According to PET-OMat-S (machine-learned potential), trigonal B1 N3 Sc2 (P3̄m1) has an elastic constant C11 of 102.0 GPa, an elastic constant C12 of 433.3 GPa, an elastic constant C13 of 115.6 GPa, an elastic constant C33 of 458.4 GPa and an elastic constant C44 of -40.17 GPa.
According to GGA-PBEsol, a sheet of WS2 has an electron affinity of 3.80 eV.
According to MACE-MPA-0 (machine-learned potential), monoclinic Bi3 Ga2 Sb1 Tl2 (Pm) has a shear modulus (Hill average) of 5.10 GPa, a Young's modulus (Hill average) of 14.42 GPa, a Poisson's ratio (Hill average) of 0.414, a longitudinal speed of sound in a polycrystal of 1.983 km/s, a transverse speed of sound in a polycrystal of 0.760 km/s and an elastic Debye temperature of 82.14 K.
At the PBE+D3 level, rhombohedral Cl1 Cs2 F1 (R3̄m) shows a calculated band gap of 4.83 eV.
At the revPBE level, hexagonal close-packed Ta (remark: doubtful: it includes the strain energy of another functional's geometry) shows an energy relative to the P42/mnm structure of 279.1 meV/atom.
At the rev-vdW-DF2 level, hexagonal N2 Si1 Zn1 (P6̄m2) (at 8 GPa) shows a density of states within about 0.2 eV of the Fermi level of 0.359 states/eV per atom and a mean Fermi velocity of 3.712 10⁵ m/s.
According to SevenNet-0 (machine-learned potential), NiSb3 (Im-3) has a longitudinal speed of sound in a polycrystal of 3.675 km/s, a transverse speed of sound in a polycrystal of 1.481 km/s and an elastic Debye temperature of 171.8 K.
At the optB88-vdW level, tetragonal F3 Fe1 K1 (P4/mmm) shows a density of states within about 0.4 eV of the Fermi level of 0.688 states/eV per atom and a largest spin moment on one atom of 3.618 μB. Experiment gives F3 Fe1 K1 (Pm-3m) an ordered moment of 4.42 μB (for Fe).